First-principles data

We ran DFT-PBEsol on NiAl$_4$ (I4/mmm) and found that its density is 3.830 g/cm³, its mean distance to the nearest neighbour is 2.603 Å, its lattice constant a is 2.780 Å, its lattice constant c is 18.69 Å and its mean distance from the Ni site to its 12 nearest neighbours is 2.584 Å. When TiCr$_3$O$_6$ (R3) is calculated with DFT (LDA) (remark: doubtful: it includes the strain energy of another functional's geometry), the formation energy is -2.5 eV per atom. We ran DFT-PBEsol on TaSbO$_5$ (I4mm) (pressure: 3 GPa) and found that its calculated smallest direct gap is 1.996 eV. We ran RPBE on C11b Hf$_2$Cu (uniaxial [001] strain of +2.4%, laterally clamped) and found that its density of states within about 0.2 eV of the Fermi level is 0.493 states/eV per atom and its mean Fermi velocity is 4.012 10⁵ m/s. When wurtzite zinc selenide (ε$_{biax}$ = +3% in the (0001) plane) is calculated with PET-MAD-S 1.6 (machine-learned potential), the energy relative to the unstrained cell is 15.06 meV/atom and the mean in-plane stress, positive in tension is 3.410 GPa. We ran MACE-MPA-0 (machine-learned potential) on LaYGa2O6 (P4/mmm) and found that its lowest optical phonon at the zone centre (negative if imaginary) is -135.2 cm⁻¹. We ran DFT-r2SCAN on Cd$_3$Sc$_2$SiO$_8$ (Cm) and found that its electron effective mass is 0.34 electron masses. We ran DFT-HSE06 on CrPS4 (C2/m) (spins alternating (110) planes) and found that its magnetic moment is 0.0 μB per atom. We ran DFT-r2SCAN on InGaSbAs (R3m) and found that its density is 5.467 g/cm³, its mean distance to the nearest neighbour is 2.620 Å, its lattice constant a is 4.328 Å, its lattice constant c is 21.41 Å and its mean distance from the Sb site to its 4 nearest neighbours is 2.724 Å. We ran RPBE on niobium pentoxide (Nb$_2$O$_5$) (Pmmn) (remark: doubtful: it includes the strain energy of another functional's geometry) and found that its energy relative to the Pbam structure is -9.40 meV/atom. When GeSi$_2$O$_6$ (C2) is calculated with r2SCAN0, the calculated smallest direct gap is 7.846 eV. When scheelite-type sodium perrhenate (+3.6% biaxial strain in (001), no Poisson relaxation) is calculated with DFT-PBEsol (remark: doubtful), the hole mass (harmonic mean over directions) is 4.100 m_e. We ran Tersoff (force field) on Ge$_5$Si$_7$ (P3m1) (-2% uniaxial strain parallel to [1$\bar{1}$00]) and found that its energy relative to the unstrained cell is 3.804 meV/atom and its uniaxial stress, positive in tension is -2.870 GPa. We ran PET-OMAD-S (machine-learned potential) on Ga$_5$AlN$_6$ (P3m1) (ε$_{biax}$ = +1.6% in the (0001) plane) and found that its volume is 12 Å³ per atom. When CuZnS2 (P3m1) (+3% biaxial strain in the (0001) plane) is calculated with DFT-PBEsol, the density of states within about 0.2 eV of the Fermi level is 0.508 states/eV per atom, the mean Fermi velocity is 3.682 10⁵ m/s, the energy relative to the unstrained cell is 14.82 meV/atom and the mean in-plane stress, positive in tension is 4.217 GPa. When MnFeNi$_6$ (P4/mmm) is calculated with PET-OMat-S (machine-learned potential), the shear modulus (Hill average) is 93.01 GPa, the Young's modulus (Hill average) is 236.4 GPa, the elastic constant C11 is 244.6 GPa, the elastic constant C12 is 134.8 GPa, the elastic constant C13 is 136.1 GPa and the elastic constant C33 is 245.0 GPa. We ran PET-MAD-S 1.6 (machine-learned potential) on Ge$_2$N$_2$O (Imm2) (uniaxial [010] strain of +3%, laterally clamped) and found that its energy relative to the unstrained cell is 6.876 meV/atom and its uniaxial stress, positive in tension is 5.364 GPa. When GeSn$_2$S$_3$Se$_3$ (P3m1) is calculated with DFT-HSE06, the calculated smallest direct gap is 1.124 eV. We ran DFT-PBEsol on triiron aluminide (Fe$_3$Al) (Fm$\bar{3}$m) (pressure: 12 GPa) and found that its mean Fermi velocity is 2.444 10⁵ m/s and its largest spin moment on one atom is 2.312 μB. Experimentally, Fe3Al (ordered bcc, Fm-3m) at ambient pressure has an ordered moment of 2.14 μB (for Fe, Fe site with eight Fe neighbours). We ran PBE+D3(BJ) on WMo2ReS8 (P-6m2) and found that its formation energy is -0.8 eV per atom. We ran DFT-PBEsol on zinc metasilicate (ZnSiO$_3$) (Imm2) (+1.2% uniaxial strain parallel to [100]) and found that its lattice constant a is 2.784 Å, its lattice constant b is 10.83 Å, its lattice constant c is 5.854 Å, its density is 5.322 g/cm³, its mean distance to the nearest neighbour is 1.834 Å and its shortest distance from Zn to its first shell of neighbours is 1.985 Å. In the lab, unstrained ZnSiO3 (amorphous) shows a density of 3.86 g/cm³ (glass). When α-silicon nitride is calculated with DFT-PBEsol (remark: without LO-TO splitting), the highest zone-center phonon is 1013 cm⁻¹. Experiment gives it a highest zone-centre phonon of 1034 cm⁻¹ (powder, Raman spectroscopy at room temperature). When Sb$_2$MnFeO$_6$ (R3) is calculated with DFT-PBEsol (remark: not the ground state), the volume is 12 Å³ per atom. We ran DFT-PBEsol on NbVO$_4$ (Pmn2$_1$) (+2.25% uniaxial strain parallel to [010]) and found that its volume is 11 Å³ per atom.